crystal; symmetry; system; measured; method; result
orthorhombic Ag1 Al1 S2; #38; -; Ag1 Al1 S2 (chalcopyrite, I-42d): refractive index 2.3; r²SCAN; "E_onset (α = 10 μm⁻¹) 3.134 eV; reflectance R at λ = 589 nm 20.27 %; refractive index at 589 nm 2.633; k (589 nm) 0.100; refractive index at 193 nm 2.461; k (193 nm) 1.488"
ZrTe; P63mc; -; ZrTe (P-6m2): volume 23.68 Å³/atom (diffraction); rMS-RPBEl; V/N 28.0 Å³ per atom
SrTaAsO6; P312; -; -; GGA-PBEsol; E_f -2.44 eV atom⁻¹
cubic Cu1 Ir7; #225; ε_biax = -1% in the (001) plane; -; HISS+SOC; calculated bandgap 0.00 eV
monoclinic Br; #12; at 6 GPa; Br (Cmce) at ambient pressure: volume 32.25 Å³/atom (80 K, diffraction); r2SCAN+D3(BJ); V/N 25.6 Å³ per atom
orthorhombic Ni1 Ru7; #47; -; -; GGA-PBEsol; density of states within about 0.2 eV of the Fermi energy 1.020 states/eV per atom
tetragonal Mn1 Ni1 Pt6; #123; -; -; GGA-PBEsol; "elastic stiffness coefficient c44 124.3 GPa; Poisson's ratio (Voigt–Reuss–Hill average) 0.324; longitudinal wave velocity of the polycrystalline aggregate 4.583 km s⁻¹; polycrystalline shear wave velocity 2.338 km s⁻¹; Debye temperature derived from elastic moduli 321.8 K"
trigonal Ag1 Au2 Ni1 Pd2; #156; -; -; HSE; total magnetic moment per atom 0.17 Bohr magnetons per atom
monoclinic Al1 Cu1 Se3 Zn1; #8; -; -; SevenNet-l3i5 (machine-learned potential); lowest zone-centre optic mode frequency (negative when imaginary) 61.28 1/cm
tetragonal Hf1 In1 Mg2; #123; -; -; HSEsol; "density of states within about 0.2 eV of the Fermi energy 0.330 states/eV per atom; mean magnitude of the group velocity on the Fermi surface 6.524 10⁵ m/s"
orthorhombic Ac1 Ba2 I2 La1 O4; #38; -; -; r2SCAN+rVV10; V/N 26.1 Å³ per atom
HfIrIn5; P4/mmm; -; -; HISS; B_0 105 GPa